DFT results

At the optPBE-vdW level, CaIn2SiO6 (space group Cc) (at 8 GPa) shows a theoretical minimum direct band gap of 2.531 eV.
At the HSE06 level, TaWCo6 (space group Pmm2) (remark: doubtful: it includes the strain energy of another functional's geometry) shows a ΔH_f of 0.18 eV atom⁻¹.
At the HSE06+D3(BJ) level, C17H13F3O5S (space group P-1) (at 0.5 GPa) (remark: doubtful: the cell isn't fully relaxed; without LO-TO splitting) shows a highest Γ-point phonon frequency of 3266 cm⁻¹.
At the EAM (force field) level, Fe3Co2Ni (space group P-3m1) shows an elastic constant C44 of 52.89 GPa, a Hill-averaged Poisson ratio of 0.342, a longitudinal wave velocity of the polycrystalline aggregate of 5.437 km/s, a transverse wave speed c_T in a polycrystalline solid of 2.665 km/s and a Θ_D (elastic) of 395.7 K.
According to r2SCAN+D3(BJ), C10H16N2O2 (space group P-1) has an atomic volume of 7.9 Å³ per atom. Measurements on it find a volume of 8.25 Å³/atom (150 K, diffraction).
According to HSE06+D3(BJ), Mo3NbSe8 (space group P-6m2) (remark: doubtful: it includes the strain energy of another functional's geometry) has a ΔH_f of -0.78 eV atom⁻¹.
According to r²SCAN, RbSmO2 (space group R-3m) (remark: doubtful: it includes the strain energy of another functional's geometry) has a ΔH_f of -2.70 eV atom⁻¹.
At the r²SCAN level, Co5Al4 (space group I4/mmm) (-4.5% biaxial strain in the (001) plane) shows an average DOS within approximately ±0.2 eV of the Fermi level of 0.730 states/eV per atom, an electron spin polarization in an energy window around E_F of -44.96 % and a maximum local spin moment of 1.230 μ_B.
At the PET-MAD-S 1.6+D3(BJ) (machine-learned potential) level, C7H4I2Se (space group P2_1/m) (remark: without LO-TO splitting) shows a highest Γ-point phonon frequency of 3170 cm⁻¹.
According to r²SCAN, TiMnIrRu (space group P4/nmm) has an atomic volume of 14.3 Å³ per atom.
At the PBEsol level, La6Co2Mn (space group P-31m) shows a Voigt–Reuss–Hill shear modulus of 9.82 GPa, a Hill-averaged Young's modulus of 26.24 GPa, an elastic constant C11 of 50.30 GPa, an elastic constant C12 of 18.17 GPa, an elastic constant C13 of 16.96 GPa and an elastic constant C33 of 37.73 GPa.
At the HSE06+D3 level, I2Br (space group C2) (+1% uniaxial strain along [100]) (remark: doubtful: it relaxed to a cell whose proportions differ from the given one's by over 8%) shows an atomic volume of 45.8 Å³ per atom.
At the RPA@r2SCAN level, InB4N5 (space group I-4) (remark: doubtful: it includes the strain energy of another functional's geometry) shows a ΔH_f of -0.66 eV atom⁻¹.
At the HSE06 level, CdMgS2 (space group I-42d) (on the lattice of PbMgS2) shows a theoretical bandgap energy of 2.49 eV.
According to r2SCAN+D3(BJ), WHfS2Te2 (space group P-3m1) (at 4.5 GPa) has a cell parameter a of 3.264 angstrom, a c-axis lattice parameter of 26.77 angstrom, a calculated density of 9.163 g/cc, a mean NN distance of 2.649 angstrom, a shortest Hf–neighbor distance in the first coordination shell of 2.877 angstrom and a longest Hf bond length in the first coordination shell of 2.877 angstrom.
At the HSE06 level, silver indium disulfide (AgInS2) (space group R-3m) (at 8 GPa) shows a volume change of -8.531 %.
According to SCAN, TaPd (space group P4/nmm) has a ΔH_f of -0.39 eV atom⁻¹.
At the MGGAC level, LiSbO2 (space group P4/nmm) shows a threshold energy for strong absorption (10 per micrometer) of 1.618 eV, a R at 589 nm of 19.97 %, a refractive index at 589 nm of 2.340, an extinction coefficient k at 589 nm of 0.735, a refractive index at 193 nm of 1.487 and an extinction coefficient k at 193 nm of 1.208.
At the r²SCAN level, MnIn2SnO6 (space group R3) (+3% biaxial strain in the (10-10) plane) (remark: doubtful: the gap is so narrow that the bands may be crossed or inverted) shows a theoretical bandgap energy of 0.04 eV.
According to r²SCAN, V5MnFe4 (space group P4/mmm) (+1.5% biaxial strain in the (001) plane) (remark: doubtful) has a total magnetic moment per atom of 0.33 μ_B/atom.
At the rev-vdW-DF2 level, Hf3MoS5Te3 (space group P3m1) shows a ΔH_f of -1.13 eV atom⁻¹.
At the r²SCAN level, CsLi3Ta4O12 (space group Im-3) shows an atomic volume of 11.6 Å³ per atom.
According to PBEsol, KGaSnS4 (space group I-4) (remark: doubtful) has a hole effective mass (harmonic mean over directions) of 1.231 m₀.
At the rMS-RPBEl level, Ti4Cr3C2N5 (space group R3m) (remark: doubtful: it includes the strain energy of another functional's geometry) shows a ΔH_f of -0.91 eV atom⁻¹.
According to HSE06, NbCo (space group Pnma) has an atomic volume of 13.7 Å³ per atom.
At the HSE06 level, Ti3V3MoFe (space group R-3) shows a theoretical bandgap energy of 0.00 eV.
According to PBEsol+DMFT, NbMn8Fe3 (space group P3m1) has a largest long-lived d-shell local moment in the paramagnetic state of 1.150 μ_B, a highest instantaneous on-site magnetic moment of the d electrons of 2.152 μ_B and a QP mass enhancement of 1.829.
At the HSE06 level, Zr3GeP (space group P1) (Cm order with 38% unlike pairs) (remark: doubtful: it includes the strain energy of another functional's geometry) shows a relative energy vs. Cmcm ordering of 118.1 meV/atom.
At the LDA level, BaSrGa4 (space group P2/m) shows a theoretical bandgap energy of 0.00 eV.
According to LDA, luzonite Cu3AsS4 has an average DOS within approximately ±0.2 eV of the Fermi level of 0.123 states/eV per atom.
At the r²SCAN level, C11b Cr2Al (space group I4/mmm) (at 6 GPa) shows an atomic volume of 12.0 Å³ per atom.
At the r2SCAN+rVV10 level, BaPbHf2O6 (space group Fm-3m) shows a theoretical bandgap energy of 3.58 eV.